When CsI3 (Pnma) is measured, the band gap is 1.79 eV (single crystal). At the r2SCAN0 level, CsI3 in R-3m shows a computed energy band gap of 3.5 eV.

At the optPBE-vdW level, Zr2V2CN3 in Cmmm shows a cell volume per atom of 11 Å³/atom.

At the HSE level, RhAuCu4 in F-43m shows a Poisson's ratio from the Hill-averaged bulk and shear moduli of 0.333, an isotropic aggregate VP of 4.435 km s⁻¹, an isotropic aggregate VS of 2.217 km s⁻¹ and a Debye temperature ΘD from the average sound velocity of 314.6 K.

At the rVV10 level, Se2S in C2 (+1% biaxial strain in the (010) plane) (remark: doubtful: it relaxed to a cell whose proportions differ from the given one's by over 8%) shows a lowest q = 0 optical phonon frequency ν_opt (minus sign if imaginary) of 117.2 1/cm.